{"compound": "RbBiSbF7", "space_group": "P21", "method": "r2SCAN", "atomic volume [Å³ per atom]": 18.2}
{"compound": "orthorhombic Tl2SnF4", "space_group": "Fmm2, orthorhombic", "method": "vdW-DF-cx", "atomic volume [Å³ per atom]": 20.3}
{"compound": "monoclinic CaSnSiO5", "space_group": "C2/c, monoclinic", "method": "HSE06", "atomic volume [Å³ per atom]": 12.3, "measured": "volume 12.13 Å³/atom (300 K, diffraction)"}
{"compound": "β-GaN", "method": "HSE06", "atomic volume [Å³ per atom]": 11.4, "measured": "GaN (P63mc): volume 11.52 Å³/atom (diffraction)"}
{"compound": "orthorhombic SBr4", "space_group": "Pmmn, orthorhombic", "method": "r2SCAN+rVV10", "atomic volume [Å³ per atom]": 30.9}
{"compound": "triclinic ZnWO4·H2O", "space_group": "P-1, triclinic", "method": "PBEsol", "atomic volume [Å³ per atom]": 11.7}
{"compound": "hexagonal LuAl2B6", "space_group": "P6/mmm, hexagonal", "method": "r2SCAN", "atomic volume [Å³ per atom]": 9.2}
{"compound": "monoclinic TeI", "space_group": "Cm, monoclinic", "method": "optB86b-vdW", "atomic volume [Å³ per atom]": 36.8, "measured": "TeI (P-1): volume 38.50 Å³/atom (diffraction)"}
{"compound": "tetragonal Na5Li2Hg", "space_group": "P4/mmm, tetragonal", "method": "r2SCAN", "atomic volume [Å³ per atom]": 29.4}
{"compound": "orthorhombic NiTa2S5", "space_group": "Cmcm, orthorhombic", "method": "PBE", "atomic volume [Å³ per atom]": 22.6}
{"compound": "monoclinic Na2Li4Br3Cl3", "space_group": "Cm, monoclinic", "method": "PBEsol", "atomic volume [Å³ per atom]": 24.8}
{"compound": "tetragonal Zr2NbGe2", "space_group": "P4/mbm, tetragonal", "method": "r2SCAN", "atomic volume [Å³ per atom]": 18.5}
{"compound": "rhombohedral Li2ZnIn2", "space_group": "R-3m, rhombohedral", "method": "r2SCAN", "atomic volume [Å³ per atom]": 18.8}
{"compound": "rhombohedral CsInO2", "space_group": "R-3m, rhombohedral", "method": "r2SCAN", "atomic volume [Å³ per atom]": 17.0}
{"compound": "kotoite-type Cd3(BO3)2", "method": "r2SCAN", "atomic volume [Å³ per atom]": 11.8, "measured": "volume 11.70 Å³/atom (290 K, diffraction)"}
{"compound": "cubic IrN", "space_group": "F-43m, cubic", "method": "r2SCAN", "atomic volume [Å³ per atom]": 12.2}